* intermetallic IrRhAl2 [P4/mmm]: DFT (r2SCAN) (remark: without LO-TO splitting) highest phonon wavenumber at q = 0 (without LO–TO splitting) 343 cm-1
* wurtzite CdS [P6_3mc], at 4 GPa: DFT (PBEsol) (remark: without LO-TO splitting) highest phonon wavenumber at q = 0 (without LO–TO splitting) 322 cm-1 [expt.: CdS (F-43m): highest zone-centre phonon = 246 cm⁻¹ (film, 4.1 nm, 100 K, in situ resonant Raman)]
* fluorite-type Al2Pt, +4.5% biaxial strain in the (110) plane, other dimensions held: PET-OMAD-S (machine-learned potential) (remark: without LO-TO splitting) highest phonon wavenumber at q = 0 (without LO–TO splitting) 252 cm-1
* Al3PAs2 [P3m1]: DFT (PBEsol) (remark: without LO-TO splitting) highest phonon wavenumber at q = 0 (without LO–TO splitting) 426 cm-1
* Heusler AlPd2Zr [Fm-3m]: DFT (PBEsol) (remark: without LO-TO splitting) highest phonon wavenumber at q = 0 (without LO–TO splitting) 244 cm-1
* AlB2-type NbB2, at 4 GPa: PET-OMAD-S (machine-learned potential) (remark: without LO-TO splitting) highest phonon wavenumber at q = 0 (without LO–TO splitting) 781 cm-1
* intermetallic Hf2Pd [I4/mmm], -0.5% biaxial strain in the (001) plane: DFT (r2SCAN) (remark: without LO-TO splitting) highest phonon wavenumber at q = 0 (without LO–TO splitting) 173 cm-1
* Be [P63/mmc], at 3 GPa: DFT (PBEsol) (remark: without LO-TO splitting) highest phonon wavenumber at q = 0 (without LO–TO splitting) 719 cm-1
* cubic AlP, -0.8% biaxial strain in the (110) plane: DFT (PBEsol) (remark: without LO-TO splitting) highest phonon wavenumber at q = 0 (without LO–TO splitting) 441 cm-1 [expt.: unstrained AlP (F-43m): zone-centre TO phonon = 54.6 meV, or 440 cm⁻¹ (300 K)]
* MgMoN2 [P63/mmc], +1% biaxial strain in the (0001) plane: DFT (PBEsol) (remark: without LO-TO splitting) highest phonon wavenumber at q = 0 (without LO–TO splitting) 769 cm-1
* BaGaSnH (barium gallium tin hydride) [P3m1], on the lattice of SrGaSnH: DFT (PBEsol) (remark: without LO-TO splitting) highest phonon wavenumber at q = 0 (without LO–TO splitting) 1197 cm-1
* scheelite-type MoCaO4: PET-OMAD-S (machine-learned potential) (remark: without LO-TO splitting) highest phonon wavenumber at q = 0 (without LO–TO splitting) 862 cm-1 [expt.: highest zone-centre phonon = 877 cm⁻¹ (Raman spectroscopy)]
* KInSe2 (potassium indium selenide) [I4/mcm]: PET-OMAD-S (machine-learned potential) (remark: without LO-TO splitting) highest phonon wavenumber at q = 0 (without LO–TO splitting) 228 cm-1
* HfNi2Si2 (hafnium nickel silicide) [I4/mmm]: PET-OMAD-S (machine-learned potential) (remark: without LO-TO splitting) highest phonon wavenumber at q = 0 (without LO–TO splitting) 521 cm-1
* ZnPb2STe2 [P-3m1]: DFT-LDA (remark: without LO-TO splitting) highest phonon wavenumber at q = 0 (without LO–TO splitting) 196 cm-1
* TaNbN2 (tantalum niobium nitride) [P-6m2]: DFT (PBEsol) (remark: without LO-TO splitting) highest phonon wavenumber at q = 0 (without LO–TO splitting) 617 cm-1
* Al2AsSb [P-4m2]: DFT (PBEsol) (remark: without LO-TO splitting) highest phonon wavenumber at q = 0 (without LO–TO splitting) 356 cm-1
* intermetallic YPd2Sn [Fm-3m]: DFT (PBEsol) (remark: without LO-TO splitting) highest phonon wavenumber at q = 0 (without LO–TO splitting) 175 cm-1
* rock-salt KBr [Fm-3m]: DFT (PBEsol) (remark: without LO-TO splitting) highest phonon wavenumber at q = 0 (without LO–TO splitting) 112 cm-1 [expt.: KBr (Fm-3m): highest zone-centre phonon = 115 cm⁻¹ (film, far-infrared transmission)]
* Pt5AlP (platinum aluminum phosphide) [P4/mmm]: DFT (PBEsol) (remark: without LO-TO splitting) highest phonon wavenumber at q = 0 (without LO–TO splitting) 364 cm-1
* AlIn2P2As [I-4m2]: DFT-LDA (remark: without LO-TO splitting) highest phonon wavenumber at q = 0 (without LO–TO splitting) 404 cm-1
* PtGe (platinum germanide) [P6_3/mmc]: DFT (PBEsol) (remark: without LO-TO splitting) highest phonon wavenumber at q = 0 (without LO–TO splitting) 208 cm-1
* intermetallic NbMo3 [P4/mmm]: PET-OMat-S (machine-learned potential) (remark: without LO-TO splitting) highest phonon wavenumber at q = 0 (without LO–TO splitting) 263 cm-1
* CsCl-type LaMg, +2% uniaxial strain along [001]: DFT (r2SCAN) (remark: without LO-TO splitting) highest phonon wavenumber at q = 0 (without LO–TO splitting) 199 cm-1
* intermetallic AuInSn [P4/nmm]: DFT (PBEsol) (remark: without LO-TO splitting) highest phonon wavenumber at q = 0 (without LO–TO splitting) 144 cm-1
* CsCl-type SbIn [Pm-3m]: DFT (PBE) (remark: without LO-TO splitting) highest phonon wavenumber at q = 0 (without LO–TO splitting) 76 cm-1 [expt.: SbIn (zincblende, F-43m): highest zone-centre phonon = 179.6 cm⁻¹ (300 K, polarized micro-Raman)]
* fluorite-type Al2Cu [Fm-3m]: DFT (PBE) (remark: without LO-TO splitting) highest phonon wavenumber at q = 0 (without LO–TO splitting) 272 cm-1
* PtCuAl2 [P2/m]: DFT (PBEsol) (remark: without LO-TO splitting) highest phonon wavenumber at q = 0 (without LO–TO splitting) 363 cm-1
* AlLiGeO4 [I-4]: DFT (PBEsol) (remark: without LO-TO splitting) highest phonon wavenumber at q = 0 (without LO–TO splitting) 815 cm-1
* NaHF2 [R-3m], at 2 GPa: DFT-LDA (remark: without LO-TO splitting) highest phonon wavenumber at q = 0 (without LO–TO splitting) 1887 cm-1 [expt.: NaHF2 (R-3m) at ambient pressure: highest zone-centre phonon = 1500 cm⁻¹ (A2u, HF2 asymmetric stretch, broad band, vibrational and neutron spectroscopy)]
* IrPtAg2 [P4/mmm]: DFT (PBEsol) (remark: without LO-TO splitting) highest phonon wavenumber at q = 0 (without LO–TO splitting) 192 cm-1
* rutile ZnF2 [P42/mnm]: PET-OMAD-S (machine-learned potential) (remark: without LO-TO splitting) highest phonon wavenumber at q = 0 (without LO–TO splitting) 501 cm-1 [expt.: highest zone-centre phonon = 522 cm⁻¹ (rutile, B2g Raman)]